Simulation summary

| Formula | Space group | System | Theory | Result | experimental value |
|---|---|---|---|---|---|
| monoclinic Zr$_{3}$O$_{3}$N$_{2}$ (110) | Cm, monoclinic | - | DFT-r2SCAN | surface energy σ 1.1 J/m2 | - |
| LaAlSi2 | P-3m1 | - | DFT-r2SCAN | volume per atom 22 Å^3/atom | volume 21.80 Å³/atom (diffraction) |
| orthorhombic hafnium tantalum tin boride HfTaSnB$_{3}$ (010) | Cmcm, orthorhombic | - | the study of adsorption in HSE06 (starting from r2SCAN's structures) | HSE06 adsorption energy of CO 0.16 eV | - |
| trigonal AgMn$_{2}$Si$_{2}$Te$_{6}$ | P$\bar{3}$1c, trigonal | - | DFT-r2SCAN | maximum local magnetic moment 4.44 Bohr magnetons; J$_{s}$ 0.35 T; modulus of the electron spin polarization P(E$_{F}$) 45 %; min(E$_{non}$-FM) − E$_{FM}$ 5 meV per magnetic atom | - |
| Ag3BiF6 | P21/c | (11-1) surface | r2SCAN+rVV10 | EA (semi-local DFT) 3.16 eV; ionization potential (semilocal DFT) 5.78 eV | - |
| monoclinic Cs$_{2}$GeSe$_{3}$ | C2/m, monoclinic | - | DFT-r2SCAN | mass per unit volume 4.11 g/cm3; energy relative to competing phases -31 meV atom⁻¹; cohesion energy 3.21 eV per atom | Cs2GeSe3 (monoclinic): density 4.248 g/cm³ (X-ray density) |
| monoclinic AsP$_{14}$S$_{2}$ | Pc, monoclinic | - | r2SCAN+rVV10 | mass per unit volume 2.61 g/cm3; energy relative to competing phases 40 meV atom⁻¹; cohesion energy 3.47 eV per atom | - |
| enstatite (magnesium metasilicate) | - | - | DFT-r2SCAN | mass per unit volume 3.21 g/cm3; energy relative to competing phases -6 meV atom⁻¹; cohesion energy 6.05 eV per atom | density 3.19 g/cm³ (enstatite, initial density before shock) |
| tetragonal BaTi$_{6}$Tc$_{4}$Bi$_{2}$ intermetallic | P4/mmm, tetragonal | - | DFT-r2SCAN | mass per unit volume 7.72 g/cm3; cohesion energy 5.19 eV per atom; total DOS at the Fermi energy 0.549 per eV per atom | - |
| orthorhombic radium carbonate | Pnma, orthorhombic | - | DFT-HSE06 | computed smallest valence-to-conduction band separation at the same k-point 6.29 eV | - |
| tetragonal TaSiTe (001) | P4/nmm, tetragonal | slab: large | DFT-r2SCAN | ΔE_F* (r2SCAN) -0.08 eV | - |
| tetragonal BaLaSbO | P4/nmm, tetragonal | - | r2SCAN+rVV10 | formation enthalpy -2.3 eV per atom | - |